DFT results

When C$_{15}$H$_{13}$CdN$_3$O$_5$S (P$\bar{1}$) is calculated with r²SCAN+rVV10, the calculated band-gap energy is 2.84 eV.

We ran HSE06 on OsHCl$_6$ (P$\bar{1}$) and found that its calculated band-gap energy is 1.79 eV.

We ran r²SCAN on the Sc-Fe-Pt compound Sc$_2$FePt (P4/mmm) and found that its calculated band-gap energy is 0.00 eV.

When Gd$_3$NbO$_4$S$_3$ (Pna2$_1$) is calculated with HSE06, the calculated band-gap energy is 3.41 eV.

We ran HSE06 on NaBaZr$_2$F$_{11}$ (sodium barium zirconium fluoride) (I4$_1$/a) and found that its calculated band-gap energy is 8.25 eV.

We ran HSE06 on AgBiP$_2$S$_6$ (P$\bar{1}$) and found that its calculated band-gap energy is 1.91 eV. In experiments on AgBiP2S6 (P-1), the band gap is 1.7 eV (powder, 295 K, diffuse reflectance).

When Ba$_2$HgF$_6$ (barium mercury fluoride) (Immm) is calculated with HSE06, the calculated band-gap energy is 5.09 eV.

When SnVSe$_2$ (tin vanadium selenide) (P6$_3$/mmc) is calculated with HSE06, the calculated band-gap energy is 0.00 eV.

We ran r²SCAN on ScIrGaAl4 (P4/mmm) and found that its calculated band-gap energy is 0.00 eV.

We ran HSE06 on Li$_3$Pr$_2$(BO$_3$)$_3$ (P2$_1$/c) (remark: 4f levels left out) and found that its calculated band-gap energy is 6.41 eV.

When CsMoO2(PO4) (Fddd) is calculated with HSE06, the calculated band-gap energy is 4.32 eV.

When RbFeF$_4$ (rubidium iron fluoride) (Pbcm) is calculated with HSE06, the calculated band-gap energy is 4.88 eV.

When Fe$_2$CrO$_4$ (iron chromium oxide) (P4$_1$) is calculated with r²SCAN+U, the calculated band-gap energy is 1.24 eV.

When K$_3$CuPd$_2$F$_9$ (potassium copper palladium fluoride) (C2/m) is calculated with HSE06, the calculated band-gap energy is 3.10 eV.

When C12H10MnN4O10 (C2/c) is calculated with r²SCAN+rVV10, the calculated band-gap energy is 1.15 eV.

We ran HSE06 on CaF2-type UN$_2$ and found that its calculated band-gap energy is 1.46 eV.

When TaNiP$_8$ (tantalum nickel phosphide) (P$\bar{3}$1c) is calculated with HSE06, the calculated band-gap energy is 0.00 eV.

When CsBO$_2$ (R$\bar{3}$c) is calculated with HSE06, the calculated band-gap energy is 5.51 eV.

When CuInZrS$_3$ (copper indium zirconium sulfide) (P2$_1$/m) is calculated with HSE06, the calculated band-gap energy is 1.19 eV.

We ran HSE06 on K$_3$As (potassium arsenide) (P6$_3$/mmc) and found that its calculated band-gap energy is 0.74 eV.

We ran HSE06 on Li2Pb2US6 (C2/m) and found that its calculated band-gap energy is 2.00 eV.

We ran r²SCAN+rVV10 on CsRbAu$_2$ZrTe$_4$ (P2) and found that its calculated band-gap energy is 1.45 eV.

We ran HSE06 on the Hf-Fe-Rh-Ga compound HfFeRhGa (F$\bar{4}$3m) and found that its calculated band-gap energy is 0.00 eV.

When RbKRuBr6 (C2) is calculated with HSE06, the calculated band-gap energy is 1.83 eV.

When Ni$_3$B (nickel boride) (Pnma) is calculated with r²SCAN, the calculated band-gap energy is 0.00 eV. Measurements on it find a band gap of 0 eV (a metal, no gap).

We ran HSE06 on Rb2MnI4 (P21/m) and found that its calculated band-gap energy is 4.39 eV.

When Sb$_2$Se$_3$ (C2/m) is calculated with GW (G0W0@r²SCAN), the calculated band-gap energy is 0.89 eV. In the lab, Sb2Se3 (phase not stated) shows a band gap of 1.2 eV (direct, approximate value).

We ran HSE06 on the Ti-Tc-Rh-Sn compound TiTcRhSn (F$\bar{4}$3m) and found that its calculated band-gap energy is 0.43 eV.

When cubic Ca2Sn (Fm-3m) is calculated with HSE06, the calculated band-gap energy is 1.05 eV. In experiments on Ca2Sn (PbCl2 type, Pnma), the band gap is 0.9 eV.

We ran r²SCAN on BaNiNp$_2$S$_4$ (barium nickel neptunium sulfide) (Cmcm) and found that its calculated band-gap energy is 0.00 eV.

We ran r²SCAN on Zn12In (I4/mmm) and found that its calculated band-gap energy is 0.00 eV.

When Rb$_2$ReO$_2$F$_4$ (Cmc2$_1$) is calculated with HSE06, the calculated band-gap energy is 2.37 eV.